Computed values

Cs₃TaSe₄ (space group Pnma) by HSE06 -> calculated smallest direct band-gap energy Eg,dir 3.33 eV, calculated E_gap with SO coupling 3.29 eV, crystallographic density Dx 4.51 g/cm³, E_hull (compound itself excluded from the hull) -185 meV atom⁻¹
EuZnSn (space group Pnma) by r2SCAN -> formation enthalpy -0.62 eV atom⁻¹
γ-ZrH (space group P4₂/mmc) by PBE -> bulk modulus 115 GPa
LiCoO₂ (space group Cccm) by r²SCAN+U -> highest magnetic moment on any atom 2.04 μ_B, magnetisation μ0M 0.00 T, Fermi-level spin polarization magnitude 0.0 %, ferromagnetic stabilization energy relative to the lowest competing magnetic order -3 meV per magnetic atom
tetragonal BiCoO3 (space group P4mm) by r²SCAN+U+rVV10 -> calculated Eg 2.08 eV [measured: band gap = 1.7 eV (tetragonal perovskite, powder, soft X-ray emission and absorption)]
ZrFe₂Ir₄Pt (space group I4/mmm) by r2SCAN -> magnetic moment 0.00 μB/atom
Li₂Al₂SeS₃ (space group Pc) by r²SCAN+rVV10 -> crystallographic density Dx 2.47 g/cm³, E_hull (compound itself excluded from the hull) 5 meV atom⁻¹, atomisation energy per atom 4.24 eV atom⁻¹
Ba₄Fe₄O₉ (space group Fmmm) by r²SCAN+U -> magnetic moment 0.00 μB/atom